With MACE-MPA-0 (machine-learned potential), we obtain for VCr2Mn3 (space group P4/mmm, no. 123) a volume of 11.8 Å³ per atom.
With SCAN, we obtain for rock-salt SrO (space group Fm-3m) (+3% biaxial strain in the (110) plane) a volume of 17.9 Å³ per atom. Experimentally, unstrained SrO (Fm-3m) has a volume of 17.19 Å³/atom (298 K, diffraction).
Calculations on Hf2Ti2PdCu (space group Cmmm, no. 65) with PBEsol yield a volume of 16.9 Å³ per atom.
With rVV10, we obtain for C30H15IN9 (space group P1, no. 1) (P = 3 GPa) a volume of 10.2 Å³ per atom. When C30H15IN9 (P1) at ambient pressure is measured, the volume is 12.37 Å³/atom (298 K, diffraction).
Calculations on HfVSb (space group I4/mmm, no. 139) with BEEF-vdW yield a volume of 19.4 Å³ per atom.
With PBEsol, we obtain for PtTi (space group P4/mmm, no. 123) a volume of 15.0 Å³ per atom. Measurements on PtTi (Pm-3m) find a volume of 16.26 Å³/atom (diffraction).
Calculations on Li3ReH6 (space group Fm-3m) with SCAN+rVV10 yield a volume of 8.6 Å³ per atom.
Calculations on Ca4Pt4Si3Ge (space group R3) with MACE-MPA-0 (machine-learned potential) yield a volume of 22.0 Å³ per atom.
With PBEsol, we obtain for AlVNb2O8 (space group Cm, no. 8) (AFM stacking of FM (110) layers) a volume of 12.1 Å³ per atom.
Calculations on Co2B (space group I4/mcm, no. 140) (-1% uniaxial strain parallel to [110]) with PBEsol yield a volume of 8.4 Å³ per atom. Measurements on unstrained Co2B (I4/mcm) find a volume of 8.85 Å³/atom (diffraction).
With PET-OMat-S (machine-learned potential), we obtain for ordered AlP0.8Sb0.2 (space group R3m, no. 160) (+0.75% uniaxial strain parallel to [0001]) a volume of 22.6 Å³ per atom.
With r2SCAN, we obtain for AgGaTe2 (space group I-42d, no. 122) (-0.5% uniaxial strain parallel to [110]) a volume of 30.6 Å³ per atom. Experimentally, unstrained AgGaTe2 (I-42d) has a volume of 29.51 Å³/atom (diffraction).
Calculations on YGe3 (space group Cmcm) (at 4 GPa) with r2SCAN yield a volume of 19.7 Å³ per atom.
With rev-vdW-DF2, we obtain for In3Al3Se2Te4 (space group Cm, no. 8) ((001) plane strained biaxially by -1%) a volume of 31.4 Å³ per atom.
With HSE06+D3(BJ), we obtain for ordered TiS1.5Te0.5 (space group P3m1, no. 156) (P = 4 GPa) a volume of 18.2 Å³ per atom.
With r2SCAN+rVV10, we obtain for Sn2Si5C4Ge3 (space group R3m, no. 160) a volume of 16.5 Å³ per atom.
Calculations on W2RuCo (space group P4/mmm, no. 123) with LDA yield a volume of 13.4 Å³ per atom.
With r2SCAN, we obtain for ZnNi5 (space group Cmmm) a volume of 10.8 Å³ per atom.
With LDA, we obtain for In2TaNbO8 (space group P2, no. 3) a volume of 11.8 Å³ per atom.
Calculations on CsHg2GaTe4 (space group I222, no. 23) with PET-OMat-S (machine-learned potential) yield a volume of 42.3 Å³ per atom.
With HSE06, we obtain for YTiNO2 (space group I212121) a volume of 11.4 Å³ per atom.
Calculations on Pt10GaPb (space group Pmmm, no. 47) with HSE06 yield a volume of 15.7 Å³ per atom.
With SevenNet-l3i5 (machine-learned potential), we obtain for SrZn2PbTe4 (space group P2/m) a volume of 30.9 Å³ per atom.
With PBEsol, we obtain for UCo2Ni2In (space group C222_1, no. 20) a volume of 13.6 Å³ per atom.
With optPBE-vdW, we obtain for La3O (space group P6_322, no. 182) a volume of 28.0 Å³ per atom.
Calculations on B1 AlN (-2% uniaxial strain parallel to [110]) with SCAN+rVV10 yield a volume of 8.0 Å³ per atom. In the lab, unstrained AlN (P63mc) shows a volume of 10.43 Å³/atom (diffraction).
Calculations on AlGa (space group R-3m) with OFR2 yield a volume of 16.4 Å³ per atom.
Calculations on SnGeSi2O8 (space group Pm) with r2SCAN yield a volume of 9.2 Å³ per atom.
With r2SCAN, we obtain for Nb5Pb (space group Cmmm, no. 65) a volume of 18.8 Å³ per atom.
With HSE06, we obtain for Y4P3Bi (space group Pm-3m, no. 221) (P = 1 GPa) a volume of 24.6 Å³ per atom.
Calculations on In3Al2BP6 (space group P3m1, no. 156) (P = 3 GPa) with GFN1-xTB (tight binding) yield a volume of 21.6 Å³ per atom.
Calculations on CdSiN2 (space group I-42d, no. 122) ((001) plane strained biaxially by -2.4%) with PET-MAD-S 1.6 (machine-learned potential) yield a volume of 11.6 Å³ per atom.